Simulation summary

C5Bi4 [R3c, no. 161] by r2SCAN+D3(BJ) -> density of states within about 0.4 eV of the Fermi level 0.204 states/eV per atom
NiSi2 [Cmce, no. 64] by vdW-DF2 -> density of states within about 0.4 eV of the Fermi level 0.356 states/eV per atom
Ti3PtSe8 [P-3m1, no. 164] by DFT-LDA -> density of states within about 0.4 eV of the Fermi level 0.387 states/eV per atom
VW [Cmmm, no. 65] by DFT (PBEsol) -> density of states within about 0.4 eV of the Fermi level 0.918 states/eV per atom, highest zone-centre vibration of the computed cell 315.9 cm⁻¹
TaNb2Au6 [R-3m, no. 166] by r2SCAN meta-GGA -> density of states within about 0.4 eV of the Fermi level 0.322 states/eV per atom, highest zone-centre vibration of the computed cell 182.9 cm⁻¹, energy of mixing from NbAu2 and TaAu2 in the P6/mmm structure -1.165 meV/atom
Ta2Si [P-3m1, no. 164] by MS-PBEl -> density of states within about 0.4 eV of the Fermi level 0.443 states/eV per atom
Sr2CoPdN [P4/mmm] by HSE06 hybrid DFT -> density of states within about 0.4 eV of the Fermi level 0.303 states/eV per atom
Pt4AlGa3Ge4 [P-43m, no. 215], uniaxial ε_[001] = +2%, ε⊥ = 0 by r2SCAN meta-GGA -> density of states within about 0.4 eV of the Fermi level 0.298 states/eV per atom, energy relative to the unstrained cell 3.314 meV/atom, uniaxial stress, positive in tension 3.014 GPa
Ag3RhCu6 [Pm, no. 6] by DFT (PBEsol) -> density of states within about 0.4 eV of the Fermi level 0.429 states/eV per atom, spin polarisation near the Fermi level -2.38 %, highest zone-centre vibration of the computed cell 256.9 cm⁻¹, largest spin moment on one atom 0.176 μB, energy of mixing from Rh2Cu3 and Ag2Cu3 in the R-3m structure 42.32 meV/atom
CuAu-I-type PtMn by rev-vdW-DF2 (remark: doubtful: the run may have ended in a false, metastable or unconverged electronic or spin state) -> density of states within about 0.4 eV of the Fermi level 0.569 states/eV per atom, largest spin moment on one atom 3.601 μB [experiment: ordered moment = 4.3 μB (powder, for Mn, 295 K, neutron diffraction)]
ordered Ta1.5Nb2.5Au [Amm2, no. 38] by BEEF-vdW -> density of states within about 0.4 eV of the Fermi level 1.016 states/eV per atom, energy of mixing from Ta4Au and Nb4Au in the Fmmm structure -4.328 meV/atom
TiNb2Ni3 [P4/mmm, no. 123] by optB86b-vdW -> density of states within about 0.4 eV of the Fermi level 1.067 states/eV per atom
NiRhCo8 [P4/m, no. 83] by PBEsol+SOC -> density of states within about 0.4 eV of the Fermi level 1.235 states/eV per atom, largest spin moment on one atom 1.718 μB, largest orbital moment on one atom, in size 0.077 μB
La2CoAg3Si4 [C222, no. 21] by mBEEF (remark: not the ground state) -> density of states within about 0.4 eV of the Fermi level 0.306 states/eV per atom, spin polarisation near the Fermi level -10.38 %, largest spin moment on one atom 1.713 μB
Mg3CdZr4Zn4 [I4mm] by r2SCAN meta-GGA -> density of states within about 0.4 eV of the Fermi level 0.534 states/eV per atom, highest zone-centre vibration of the computed cell 270.2 cm⁻¹, energy of mixing from MgZrZn and CdZrZn in the P4/nmm structure -15.49 meV/atom
Y6BiO12 [R-3, no. 148], uniaxial strain ε = -0.8% along [0001] by HSE06 hybrid DFT -> density of states within about 0.4 eV of the Fermi level 0.466 states/eV per atom, energy relative to the unstrained cell 0.604 meV/atom, uniaxial stress, positive in tension -1.744 GPa
Zr3AuZn2 [P4/mmm, no. 123] by r2SCAN meta-GGA -> density of states within about 0.4 eV of the Fermi level 0.732 states/eV per atom, highest zone-centre vibration of the computed cell 242.7 cm⁻¹
fluorite-type PtAl2 [Fm-3m, no. 225] by WC (remark: doubtful) -> density of states within about 0.4 eV of the Fermi level 0.348 states/eV per atom
1T-PtSe2 by rVV10 -> density of states within about 0.4 eV of the Fermi level 0.285 states/eV per atom, highest zone-centre vibration of the computed cell 206.5 cm⁻¹
ZrSnPt3Se10 [P3m1, no. 156], 3 GPa by r2SCAN+D3(BJ) -> density of states within about 0.4 eV of the Fermi level 0.154 states/eV per atom
VCrB [Ima2, no. 46] by DFT-LDA -> density of states within about 0.4 eV of the Fermi level 0.649 states/eV per atom
IrAlO4 [I41md, no. 109] by rMS-RPBEl -> density of states within about 0.4 eV of the Fermi level 0.319 states/eV per atom
Os2AlInO8 [P-1] by rev-vdW-DF2 -> density of states within about 0.4 eV of the Fermi level 0.525 states/eV per atom, spin polarisation near the Fermi level -4.98 %, largest spin moment on one atom 0.709 μB
ordered VSe0.75S1.25 [Cm, no. 8] by rVV10 -> density of states within about 0.4 eV of the Fermi level 0.645 states/eV per atom, spin polarisation near the Fermi level 14.32 %, shear modulus (Hill average) 26.46 GPa, Young's modulus (Hill average) 65.40 GPa, largest spin moment on one atom 0.792 μB, Poisson's ratio (Hill average) 0.236
Sr3Ca3Pt3AgAu2 [C2] by HSE06 hybrid DFT -> density of states within about 0.4 eV of the Fermi level 0.327 states/eV per atom, energy of mixing from SrCaPtAu and SrCaPtAg in the Amm2 structure -0.978 meV/atom
Sc8Zr2ZnHg [I4/mmm, no. 139], uniaxial strain ε = -1% along [110] by r2SCAN meta-GGA -> density of states within about 0.4 eV of the Fermi level 1.271 states/eV per atom, energy relative to the unstrained cell 0.449 meV/atom, uniaxial stress, positive in tension -0.645 GPa
Ag2In4Ni2Bi3Sb [C2, no. 5] by HSE06 hybrid DFT -> density of states within about 0.4 eV of the Fermi level 0.377 states/eV per atom
HfTiNb2Se8 [C2/m, no. 12] by optB88-vdW -> density of states within about 0.4 eV of the Fermi level 0.526 states/eV per atom, energy of mixing from HfNbSe4 and TiNbSe4 in the P2/m structure 3.710 meV/atom
IrRhPt10 [I4/mmm, no. 139], under biaxial strain of -1.5% in the (001) plane by optB86b-vdW -> density of states within about 0.4 eV of the Fermi level 1.483 states/eV per atom
LiSe5S3 [P1, no. 1] by rVV10 -> density of states within about 0.4 eV of the Fermi level 0.285 states/eV per atom, shear modulus (Hill average) 8.32 GPa, Young's modulus (Hill average) 22.53 GPa, highest zone-centre vibration of the computed cell 491.8 cm⁻¹, energy of mixing from LiSe8 and LiS8 in the C2/m structure 14.79 meV/atom, Poisson's ratio (Hill average) 0.353
Mg2RhIn3 [R-3m, no. 166] by rev-vdW-DF2 -> density of states within about 0.4 eV of the Fermi level 0.402 states/eV per atom
La4Ni3PtSi4 [C2, no. 5] by r2SCAN meta-GGA -> density of states within about 0.4 eV of the Fermi level 0.695 states/eV per atom, highest zone-centre vibration of the computed cell 311.6 cm⁻¹, energy of mixing from LaNiSi and LaPtSi in the I41md structure 0.776 meV/atom